[r²SCAN+rVV10] C6H6Cl2KNO3S (P2_1/c): bulk modulus = 16 GPa
[DFT (r2SCAN)] Ge8 La4 Ni3 (Pmm2): bulk modulus = 89 GPa
[DFT (r2SCAN)] Cu1 In2 La6 (P-62m): bulk modulus = 36 GPa
[DFT (r2SCAN)] Mo6 Ta1 Ti1 (P4/mmm): bulk modulus = 244 GPa
[DFT (r2SCAN)] LiNdP4O12 (neodymium lithium tetraphosphate) (C2/c): bulk modulus = 59 GPa
[DFT (r2SCAN)] Cu1 La1 O2 (P6_3/mmc): bulk modulus = 108 GPa; vs measured: Cu1 La1 O2 (delafossite, rhombohedral, R-3m): bulk modulus = 154 GPa (powder, high-pressure XRD)
[DFT (r2SCAN)] La1 Ni4 Si2 Sr1 (P-6m2): bulk modulus = 96 GPa
[r²SCAN+U] F1 Fe1 O4 P1 (C2/c): bulk modulus = 29 GPa
[r²SCAN+rVV10] NiIn2SnTe (P4/mmm): bulk modulus = 66 GPa
[r²SCAN+rVV10] C12H18N4 (P2_1/c): bulk modulus = 12 GPa
[r²SCAN+rVV10] PdTe2 (palladium ditelluride) (C2/m): bulk modulus = 72 GPa; vs measured: PdTe2 (trigonal layered CdI2-type, P-3m1): bulk modulus = 59 GPa (powder, 300 K, high-pressure XRD)
[r²SCAN+rVV10] C12H11ClO (Cc): bulk modulus = 13 GPa
[DFT (r2SCAN)] LaNi3Zn2 (P6/mmm): bulk modulus = 122 GPa
[DFT (r2SCAN)] ordered ZnGa0.25Al1.75 (P-3m1): bulk modulus = 88 GPa
[DFT (r2SCAN)] Au1 Pd1 Sb2 (P-3m1): bulk modulus = 99 GPa
[DFT (r2SCAN)] spinel cadmium aluminum selenide: bulk modulus = 71 GPa; vs measured: CdAl2Se4 (defect chalcopyrite, I-4): bulk modulus = 52.1 GPa (second-order Birch-Murnaghan fit, high-pressure X-ray diffraction)
[DFT (r2SCAN)] Nb1 Ti6 Zn1 (P4/mmm): bulk modulus = 102 GPa
[r²SCAN+rVV10] C16H14O6Zn (P2_1): bulk modulus = 20 GPa
[DFT (r2SCAN)] Al1 La2 Zn1 (Pmm2): bulk modulus = 42 GPa
[DFT (r2SCAN)] Co6 La1 Si6 (P6/mmm): bulk modulus = 184 GPa
[DFT (r2SCAN)] H2 Li2 Pt1 (Immm): bulk modulus = 50 GPa
[DFT (r2SCAN)] Ca1 Rh4 Sc1 (F-43m): bulk modulus = 162 GPa
[DFT (r2SCAN)] As1 C3 V4 (P6_3/mmc): bulk modulus = 257 GPa
[DFT (r2SCAN)] Sc4RuAl3 (P4/mmm): bulk modulus = 95 GPa